{"compound": "NbNBr", "space_group": "No. 156", "method": "PBE+D3(BJ)", "mean atomic volume [Å³/atom]": 17.4}
{"compound": "cubic CdSe", "space_group": "No. 216", "measured": "CdSe (P63mc): volume = 28.05 Å³/atom (diffraction)", "method": "r²SCAN", "mean atomic volume [Å³/atom]": 28.9}
{"compound": "thortveitite-type In2Ge2O7", "space_group": "C2/m", "measured": "volume = 12.54 Å³/atom (diffraction)", "method": "PET-OMat-S (machine-learned potential)", "mean atomic volume [Å³/atom]": 13.5}
{"compound": "RbMg2AsS", "space_group": "No. 119", "method": "optB88-vdW", "mean atomic volume [Å³/atom]": 31.2}
{"compound": "LaMnSi2", "space_group": "Cmcm", "measured": "volume = 18.86 Å³/atom (293 K, diffraction)", "method": "SevenNet-l3i5 (machine-learned potential)", "mean atomic volume [Å³/atom]": 18.6}
{"compound": "SnGeSi4", "space_group": "C2221", "method": "r²SCAN", "mean atomic volume [Å³/atom]": 22.7}
{"compound": "In3Al2GaP3As3", "space_group": "No. 8", "method": "GGA-PBEsol", "mean atomic volume [Å³/atom]": 24.1}
{"compound": "Cd3F2Br4", "space_group": "No. 139", "method": "optB88-vdW", "mean atomic volume [Å³/atom]": 30.9}
{"compound": "InGa2Al2Sb5", "space_group": "No. 160", "method": "MACE-MPA-0 (machine-learned potential)", "mean atomic volume [Å³/atom]": 31.0}
{"compound": "Ca3SiN", "space_group": "Pm-3m", "method": "r²SCAN", "mean atomic volume [Å³/atom]": 21.9}
{"compound": "A15 Ta", "measured": "Ta (P-421m): volume = 18.34 Å³/atom (diffraction)", "method": "EAM (force field)", "mean atomic volume [Å³/atom]": 18.3}
{"compound": "Li2Sb2SeS3", "space_group": "No. 6", "method": "GGA-PBE", "mean atomic volume [Å³/atom]": 22.8}
{"compound": "ordered InBr0.5I0.5", "space_group": "No. 38", "method": "PET-MAD-S 1.6 (machine-learned potential)", "mean atomic volume [Å³/atom]": 34.9}
{"compound": "IrCoGe2", "space_group": "No. 4", "method": "PET-OMat-S (machine-learned potential)", "mean atomic volume [Å³/atom]": 14.2}
{"compound": "Ga2AlAsSb2", "space_group": "No. 8", "method": "MACE-MPA-0 (machine-learned potential)", "mean atomic volume [Å³/atom]": 27.7}
{"compound": "NaBiS2", "space_group": "No. 166", "method": "r²SCAN", "mean atomic volume [Å³/atom]": 23.9}
{"compound": "KLaTi2O6", "space_group": "No. 121", "method": "r²SCAN", "mean atomic volume [Å³/atom]": 11.9}
{"compound": "Ge2BiSbTe5", "space_group": "Cm", "method": "GGA-PBEsol", "mean atomic volume [Å³/atom]": 30.5}
{"compound": "SrPbTi2O6", "space_group": "No. 121", "method": "SevenNet-0 (machine-learned potential)", "mean atomic volume [Å³/atom]": 12.4}
{"compound": "zinc blende HgTe", "measured": "volume = 33.70 Å³/atom (diffraction)", "method": "optB88-vdW", "mean atomic volume [Å³/atom]": 37.5}
{"compound": "IrAl3", "space_group": "No. 221", "method": "MACE-MPA-0 (machine-learned potential)", "mean atomic volume [Å³/atom]": 14.4}
{"compound": "ordered CdS0.5Se0.5", "space_group": "No. 123", "method": "LDA", "mean atomic volume [Å³/atom]": 20.5}
{"compound": "ordered ZnTe0.75S0.25", "space_group": "No. 215", "method": "GGA-PBEsol", "mean atomic volume [Å³/atom]": 25.4}
{"compound": "SbNbN2Cl2", "space_group": "No. 160", "method": "SevenNet-0+D3(BJ) (machine-learned potential)", "mean atomic volume [Å³/atom]": 17.9}